Calculated properties

Task: estimate the DFT (PBEsol) result for CuAgAl2Se4 (I-4).
Answer: hole conductivity effective mass (directional harmonic mean) 0.342 m0

Task: estimate the DFT (PBE) result for CSi2O6 (C2, no. 5).
Answer: transverse sound velocity vt of the polycrystalline aggregate 4.742 km/s and Debye characteristic temperature from elastic data 706.0 K

Q: What does DFT (PBEsol) give for MgCd2O3 (P3m1, no. 156)?
A: The atomic volume is 15 Å3/atom.

Task: estimate the r2SCAN meta-GGA result for Ba2Y2Mn4O11 (Cmmm, no. 65).
Answer: net magnetization 0.8 μ_B/atom

Task: estimate the DFT (PBEsol) result for AlB2-type niobium diboride (-1.2% biaxial strain parallel to (0001)).
Answer: strain perpendicular to the (0001) plane 1.013 %

Task: estimate the DFT-LDA result for IrCo (R-3m, no. 166).
Answer: atomic volume 12 Å3/atom

Q: What does SCAN give for Pb2HfTiO6 (P4mm, no. 99) (-1% biaxial strain parallel to (001)) (remark: doubtful)?
A: The average electron effective mass is 1.05 m0.

Task: estimate the DFT (PBE) result for Ti2V2AlN3 (P63mc, no. 186).
Answer: atomic volume 11 Å3/atom

Q: What does MACE-MPA-0 (machine-learned potential) give for RuCo3 (Pm-3m, no. 221)?
A: The bulk modulus B is 207 GPa.

Q: What does HSE06@PBE give for defect stannite zinc thiogallate?
A: The calculated lowest direct band-gap energy E_dir is 3.117 eV.

Q: What does HSE06@PBE give for Y3TaO7 (C2221)?
A: The calculated lowest direct band-gap energy E_dir is 5.721 eV.

Q: What does MACE-MPA-0 (machine-learned potential) give for Al3PAsSb (Imm2, no. 44)?
A: The min. optical phonon freq. at Γ (imag. as negative) is 79.99 1/cm.

Q: What does SevenNet-l3i5 (machine-learned potential) give for thorium oxytelluride (P4/nmm, no. 129)?
A: The atomic volume is 22 Å3/atom.
Experimentally, it has a volume of 21.27 Å³/atom (100 K, diffraction).

Q: What does PBEsol+SOC give for CuAl3 (P4/mmm, no. 123)?
A: The calculated E_gap is 0.0 eV.

Task: estimate the DFT-LDA result for CuNbO3 (R-3c, no. 167) (-3.6% uniaxial strain parallel to [1-100]).
Answer: length of lattice vector a 5.000 Å, unit-cell parameter c 14.28 Å, theoretical density 6.413 g cm⁻³, average distance from each atom to its closest neighbor 1.927 Å, shortest O–neighbor distance in the first coordination shell 1.904 Å and longest O–neighbour distance in the first coordination sphere 1.996 Å

Q: What does MS2 give for KNaGeAs2 (Ima2, no. 46)?
A: The calculated lowest direct band-gap energy E_dir is 1.057 eV.